First-principles data

Within r2SCAN+rVV10, MoB<sub>2</sub>O<sub>6</sub> (Cm, No. 8) (remark: without LO-TO splitting) is found to have a highest phonon wavenumber at q = 0 (without LO–TO splitting) of 1365 cm^-1.
NaTaMoO<sub>6</sub> (R3, No. 146) was studied in r2SCAN (remark: without LO-TO splitting), where its highest phonon wavenumber at q = 0 (without LO–TO splitting) equals 983 cm^-1.
rhombohedral PbZrO<sub>3</sub> (R3m, No. 160) was studied in r2SCAN (remark: without LO-TO splitting), where its highest phonon wavenumber at q = 0 (without LO–TO splitting) equals 559 cm^-1.
Cs3ScV2O8 (P-3m1) was studied in r2SCAN (remark: without LO-TO splitting), where its highest phonon wavenumber at q = 0 (without LO–TO splitting) equals 920 cm^-1.
HgSbAsS4 (P1) was studied in r2SCAN+rVV10 (remark: without LO-TO splitting), where its highest phonon wavenumber at q = 0 (without LO–TO splitting) equals 367 cm^-1.
Within HSE06, KAg(CN)<sub>2</sub> (P-31c, No. 163) (remark: without LO-TO splitting) is found to have a highest phonon wavenumber at q = 0 (without LO–TO splitting) of 2249 cm^-1. Experiment gives it a highest zone-centre phonon of 2159 cm⁻¹ (single crystal, 295 K, Raman).
Within HSE06, RbNbO<sub>2</sub> (P6<sub>3</sub>/mmc, No. 194) (remark: without LO-TO splitting) is found to have a highest phonon wavenumber at q = 0 (without LO–TO splitting) of 669 cm^-1.
BrCl (Cmcm, No. 63) was studied in r2SCAN+rVV10 (remark: without LO-TO splitting), where its highest phonon wavenumber at q = 0 (without LO–TO splitting) equals 278 cm^-1.